Computed values

MnLaSiF (space group P4/nmm, no. 129); r²SCAN; cell volume per atom: 18 Å³/atom
Cs-Li-Au compound CsLiAu2 (space group Pmmn, no. 59); HSE; theoretical direct gap E_g^dir: 1.20 eV
WOCl3 (space group P-1, no. 2); r2SCAN+rVV10; bulk modulus K: 22 GPa
Mn-Ru-Pd-Pt compound Mn2RuPd4Pt5 (space group Cmmm, no. 65); PBE with spin-orbit coupling in second variation; magnetocrystalline anisotropy constant K (PBE): 2.51 MJ/m³; E_MCA per magnetic atom from DFT-PBE: 0.938 meV; PBE orbital magnetic moment of the most magnetic atom: 0.020 Bohr magnetons
Ca-Rh-Ir-Al compound Ca4Rh3Ir3Al2 (space group P-6m2, no. 187); r²SCAN; calculated density: 8.59 g/cm3; decomposition energy (negative if stable): 46 meV/atom; cohesive energy per atom: 5.07 eV per atom; DOS(E_F): 0.51 per eV per atom
scandium chromium phosphide ScCrP (space group P4/nmm, no. 129); r²SCAN; theoretical energy gap: 0.0 eV
V8Li2O5N5 (space group P-6m2, no. 187); r²SCAN; cell volume per atom: 8 Å³/atom
CaAg2F8 (space group I422); r²SCAN; E_form: -2.0 eV per atom
BiPbO2I (space group Cmcm, no. 63); a Pourbaix diagram (r2SCAN, with tabulated energies of ions and oxides); worst-case fractional loss of atoms other than oxygen and hydrogen by dissolution or gas release in the window pH 5 to 9, 0.6 to 1 V: 56 %; V(O-containing solid products)/V(parent) at the parent's least stable point for pH = 5 to 9 and E = 0.6 to 1 V: 0.5; largest thermodynamic driving force for aqueous decomposition ΔG_pbx from 0.6 to 1 V at pH 5 to 9: 0.03 eV per atom; decimal logarithm of the peak solubility in mol/kg for 5 ≤ pH ≤ 9 and 0.6 V ≤ E ≤ 1 V: -4.4
CaMgC2O6 (space group R32, no. 155); r²SCAN; calculated density: 2.81 g/cm3; decomposition energy (negative if stable): 45 meV/atom; cohesive energy per atom: 5.89 eV per atom [observed: CaMgC2O6 (dolomite, R-3): density 2.84 g/cm³ (293 K)]
ThNTe (space group I4/mmm, no. 139); r2SCAN+rVV10; E_form: -1.7 eV per atom
zirconium nitride Zr2N (space group P2/m, no. 10); r²SCAN; cell volume per atom: 16 Å³/atom
ZrLaSbO6 (space group P312, no. 149); r²SCAN; cell volume per atom: 15 Å³/atom
cesium phosphide Cs2P3 (space group Fmmm, no. 69); a fit to the RPA's screening (on r2SCAN's bands); screening wave vector: 1.15 Å⁻¹
V4AsCl5 (space group C2/m, no. 12); HSE; theoretical energy gap: 2.7 eV
BaMgPH (space group P4/nmm); r²SCAN; magnetization M: 0.0 Bohr magnetons per atom
Ba2CuPdO4 (space group Imma); r²SCAN; calculated density: 5.49 g/cm3; decomposition energy (negative if stable): 63 meV/atom; cohesive energy per atom: 4.70 eV per atom
calcium gold phosphide CaAuP (space group P6_3/mmc, no. 194); r²SCAN; E_form: -1.0 eV per atom
CaTe (space group F-43m); r²SCAN; E_form: -1.6 eV per atom [observed: CaTe (B1, Fm-3m): formation enthalpy -263.6 kJ/mol (298.15 K)]
cesium platinum fluoride CsPtF4 (space group P4/mmm, no. 123); r²SCAN; cell volume per atom: 19 Å³/atom
rubidium yttrium hydride RbY2H7 (space group P-3m1, no. 164); GGA-PBE; magnetization M: 0.0 Bohr magnetons per atom
Rh-Ti-Sn compound Rh2TiSn (space group Fm-3m, no. 225); r²SCAN; magnetization M: 0.2 Bohr magnetons per atom
Li-Pt compound Li2Pt (space group P6/mmm, no. 191); r²SCAN; magnetization M: 0.0 Bohr magnetons per atom
Zr-Pd-Zn compound ZrPd2Zn (space group P6_3/mmc, no. 194); GGA-PBEsol; calculated density: 9.24 g/cm3; DOS(E_F): 0.54 per eV per atom
potassium gallium fluoride KGaF3 (space group R-3m, no. 166); PBE0; PBE0 band gap: 5.34 eV
Co5P3O12 (space group P1, no. 1); r²SCAN; cell volume per atom: 14 Å³/atom
defect chalcopyrite In2ZnTe4; HSE; theoretical direct gap E_g^dir: 1.61 eV [observed: smallest direct gap 1.87 eV (reflectivity)]
NiCrO4 (space group Cmcm); r2SCAN+U; gravimetric capacity when filled with Li: 148 mAh/g; average Li intercalation voltage: 3.00 V
rubidium scandium phosphide Rb3ScP2 (space group Ibam, no. 72); HSE; theoretical direct gap E_g^dir: 1.38 eV
MgCd2(O2)3 (space group C2/m); r2SCANh; theoretical energy gap: 2.7 eV
rubidium copper chloride RbCuCl3 (space group C2/c, no. 15); HSE; theoretical direct gap E_g^dir: 2.71 eV
CaB2C2 (space group P4/mbm, no. 127); r²SCAN; calculated density: 2.67 g/cm3; decomposition energy (negative if stable): 22 meV/atom; cohesive energy per atom: 6.35 eV per atom; DOS(E_F): 0.108 per eV per atom